ordered Sn$_{0.5}$Ge$_{0.5}$ in P3m1 (ε_[0001] = -2.4%, uniaxial) was studied in PBE+rVV10L, where its near-Fermi-level density of states (DOS, window half-width ≈ 0.2 eV) equals 0.109 states/eV per atom.
TiHfCN in P4/mmm (-2.4% biaxial strain in the (100) plane) was studied in PBEsol, where its volume per atom equals 10.5 Å³/atom.
CdGe2Te3 in P-3m1 was studied in r²SCAN (remark: doubtful), where its near-Fermi-level density of states (DOS, window half-width ≈ 0.2 eV) equals 0.064 states/eV per atom.
Within optB88-vdW, ordered Sr$_{0.5}$Ca$_{0.5}$RuO$_{3}$ in I-42m is found to have a computed E$_{gap}$ of 0.00 eV.
Within r²SCAN, Au2CuSn3 in P63/mmc (-0.75% biaxial strain in the (0001) plane) is found to have a cell parameter a of 4.257 Å, a lattice parameter c of 16.25 Å, a crystal density of 10.59 g/cm³, a mean NN distance of 2.698 Å, a shortest Cu–X distance (X in the first shell) of 2.622 Å and a largest Cu–ligand distance in the first coordination shell of 2.735 Å.
Within PET-OMAD-S (machine-learned potential), PtPdIn$_{2}$ in C2/m is found to have a compression modulus of 128 GPa.
Within PBE, ordered Mg$_{0.5}$Zn$_{0.5}$Cl$_{2}$ in Cmmm is found to have a hole effective mass (harmonic mean over directions) of 1.596 m0.
Within MACE-MPA-0 (machine-learned potential), rock-salt chromium(III) nitride (remark: not the ground state) is found to have a volume per atom of 8.7 Å³/atom. When CrN (Fm-3m) is measured, the volume is 8.92 Å³/atom (diffraction).